First-principles data

cesium chlorochromate (space group Pnma)
functional: DFT-r2SCAN
remark: without LO-TO splitting
highest phonon wavenumber at q = 0 (without LO–TO splitting): 1032 1/cm

Ho(CH3ON)2(HCO2)3 (space group C2)
functional: DFT-r2SCAN
remark: without LO-TO splitting
highest phonon wavenumber at q = 0 (without LO–TO splitting): 3548 1/cm

SmAsO4 (space group I41/a)
functional: DFT-r2SCAN
remark: without LO-TO splitting
highest phonon wavenumber at q = 0 (without LO–TO splitting): 832 1/cm
lab value: SmAsO4 (I41/amd): highest zone-centre phonon = 879 cm⁻¹ (polarised Raman)

antimony selenoiodide (space group Pnma)
functional: r²SCAN+rVV10
remark: without LO-TO splitting
highest phonon wavenumber at q = 0 (without LO–TO splitting): 219 1/cm
lab value: SbSeI (Pnma): highest zone-centre phonon = 207 cm⁻¹ (film, Raman)

Cd4BeS5 (space group I-4)
functional: DFT-r2SCAN
remark: without LO-TO splitting
highest phonon wavenumber at q = 0 (without LO–TO splitting): 479 1/cm

Ruddlesden-Popper Sr2HfO4 (space group I4/mmm)
functional: DFT-r2SCAN
remark: without LO-TO splitting
highest phonon wavenumber at q = 0 (without LO–TO splitting): 615 1/cm

CuTaS3 (space group Pnma)
functional: DFT-r2SCAN
remark: without LO-TO splitting
highest phonon wavenumber at q = 0 (without LO–TO splitting): 430 1/cm

Ba3SbP (space group P2_1/c)
functional: r²SCAN+rVV10
remark: without LO-TO splitting
highest phonon wavenumber at q = 0 (without LO–TO splitting): 232 1/cm

Fe(SeO4)F (space group P-1)
functional: r²SCAN+U
remark: without LO-TO splitting
highest phonon wavenumber at q = 0 (without LO–TO splitting): 925 1/cm

LiGaV4O8 (space group I-4)
functional: r²SCAN+U
remark: without LO-TO splitting
highest phonon wavenumber at q = 0 (without LO–TO splitting): 688 1/cm

BaSn3 (space group P6_3/mmc)
functional: DFT-r2SCAN
remark: without LO-TO splitting
highest phonon wavenumber at q = 0 (without LO–TO splitting): 132 1/cm

Heusler NdAg2In
functional: DFT-r2SCAN
remark: without LO-TO splitting
highest phonon wavenumber at q = 0 (without LO–TO splitting): 135 1/cm

Ba2HfTiO6 (space group P4mm)
functional: DFT-r2SCAN
remark: without LO-TO splitting
highest phonon wavenumber at q = 0 (without LO–TO splitting): 761 1/cm

M'-lutetium tantalate
functional: DFT-r2SCAN
remark: without LO-TO splitting
highest phonon wavenumber at q = 0 (without LO–TO splitting): 821 1/cm

Pr4O4Se3 (space group Amm2)
functional: DFT-r2SCAN
remark: without LO-TO splitting
highest phonon wavenumber at q = 0 (without LO–TO splitting): 498 1/cm

MnInF3 (space group Ama2)
functional: r²SCAN+U
remark: has imaginary modes; without LO-TO splitting
highest phonon wavenumber at q = 0 (without LO–TO splitting): 454 1/cm